We ran r²SCAN+rVV10 on Hf2NbSe2Te4 in P3m1 and found that its formation energy is -0.99 eV atom⁻¹.
When Hf2TiSeS5 in P1 is calculated with HSE06+D3(BJ), the formation energy is -1.70 eV atom⁻¹.
We ran DFT (LDA) on tetradymite (Bi2Te2S) (-3% axial strain along [11-20] at fixed cross-section) and found that its ΔE vs. the undeformed cell is 8.188 meV/atom and its longitudinal stress in uniaxial tension (+) or compression (−) is -2.997 GPa.
We ran DFT-PBEsol on CaAuGa6 in P4/mmm and found that its room-temperature resistivity is 23.4 micro-ohm cm.
When Cd2Zn3S3Se2 in R3m is calculated with DFT (LDA), the volume per atom is 22.0 Å³/atom.
When Sr2STe in P4/nmm is calculated with DFT (r2SCAN), the density is 3.788 g/cm³, the nearest-neighbor distance averaged over all atoms is 2.939 Å, the unit-cell parameter a is 5.287 Å, the lattice parameter c is 10.51 Å and the S-site bond length averaged over the 5 nearest neighbours is 2.833 Å.
We ran DFT (r2SCAN) on Sc3GaN4 in I4/mmm (at 2.5 GPa) and found that its change in cell volume is -1.165 %.
When H-phase Ti2AlN ((0001) plane strained biaxially by +1%) is calculated with PBEsol+DMFT, the maximum PM-phase persistent d-shell moment is 0.078 μ_B, the max. instantaneous d moment is 1.554 μ_B and the effective mass enhancement is 1.166.
In experiments on unstrained Si (Fd-3m), the thermal conductivity is 145 W/(m K). We ran DFT-PBEsol on Si in C2/m (uniaxial strain ε = +2% along [100]) and found that its frequency of the lowest Γ-point optical mode (negative values denote imaginary frequencies) is 72.66 cm⁻¹, its mean κ_lat (T = 300 K) is 48.01 W/m·K and its mean phonon thermal conductivity κph at 300 K, excluding phonon-isotope scattering is 49.49 W/m·K.
We ran HSE12s on B2 AlRu in Pm-3m and found that its density of states N(E) averaged over approximately EF ± 0.4 eV is 0.597 states/eV per atom.
When AgAlS2 (chalcopyrite, I-42d) at ambient pressure is measured, the refractive index is 2.3. We ran r²SCAN+D3(BJ)-ATM on AgAlS2 in P-4m2 (external pressure of 1 GPa) and found that its frequency of the lowest Γ-point optical mode (negative values denote imaginary frequencies) is 63.24 cm⁻¹, its direction-averaged optical dielectric constant is 5.311, its directionally averaged long-wavelength refractive index is 2.304 and its optical birefringence (extraordinary minus ordinary) is 0.141.
We ran DFT (r2SCAN) on TaNbW2C2 in Pm and found that its volume per atom is 13.1 Å³/atom.
When BaSrO8 in C2 is calculated with DFT-PBEsol, the B0 is 58 GPa.
We ran rev-vdW-DF2 on TeO2 in C2/c and found that its frequency of the lowest Γ-point optical mode (negative values denote imaginary frequencies) is 103.2 cm⁻¹.
When gamma''-NbNi3 in I4/mmm (-0.5% uniaxial strain along [110]) is calculated with DFT (r2SCAN) (remark: without LO-TO splitting), the highest Γ-point phonon frequency is 249 cm⁻¹.
When Ti2TaSn in Ama2 is calculated with WC (remark: doubtful: it includes the strain energy of another functional's geometry), the formation energy is -0.23 eV atom⁻¹.
We ran DFT-PBEsol on LaZr3Al8 in P3m1 and found that its volume per atom is 18.5 Å³/atom.
We ran DFT-PBEsol on Sc4Al3N7 in R3m and found that its computed min. direct gap is 1.325 eV.
Experimentally, unstrained SnS2 (4-layer polytype, P63mc) has a band gap of 2.22 eV (optical absorption). We ran DD-RSH-CAM on 4H-SnS2 ((0001) plane strained biaxially by +4.5%) and found that its computed band gap Eg is 1.86 eV.
When CoGe2 in Cmce (-1.5% biaxial strain in the (001) plane) is calculated with DFT-PBEsol (remark: without LO-TO splitting), the highest Γ-point phonon frequency is 312 cm⁻¹.
When LiLa2AgO2Se2 in P-4m2 is calculated with WC, the electron effective mass is 0.27 m₀.
When HfIr2Ga in I4/mmm is calculated with hybrid DFT (HSE06), the density of states N(E) averaged over approximately EF ± 0.2 eV is 0.173 states/eV per atom and the average band velocity magnitude at EF is 10.85 10⁵ m/s.
We ran PET-OMat-S+D3(BJ) (machine-learned potential) on Hg7S2Se2Te3 in R3m and found that its C44 is 10.84 GPa, its Poisson's ratio (Voigt–Reuss–Hill average) is 0.370, its longitudinal wave velocity of the polycrystalline aggregate is 2.806 km/s, its transverse sound velocity vt of the polycrystalline aggregate is 1.273 km/s and its Debye temperature derived from elastic moduli is 136.2 K.
When IrPdIn in C2/m is calculated with SG4, the volume per atom is 15.9 Å³/atom.